L21 TaCo2Ga: theory against experiment

### Lattice constant a
| source | value | notes |
|---|---|---|
| experiment | 5.923 Å | Cu2MnAl type |
| DFT (PBEsol) | 5.879 Å | calculated |
| r2SCAN meta-GGA | 5.912 Å | calculated |

### Volume
| source | value | notes |
|---|---|---|
| experiment | 12.99 Å³/atom | diffraction |
| r2SCAN meta-GGA | 12.91 Å³/atom | calculated |
| MACE-MPA-0 (machine-learned potential) | 13 Å³/atom | calculated |
| DFT (PBEsol) | 12.7 Å³/atom | calculated |
| r²SCAN+rVV10 | 12.8 Å³/atom | calculated |
| SCAN | 12.79 Å³/atom | calculated |
| PET-OMat-S (machine-learned potential) | 13.17 Å³/atom | calculated |
| HSE06 hybrid DFT | 13.06 Å³/atom | calculated |
| DFT (PBE) | 13.2 Å³/atom | calculated |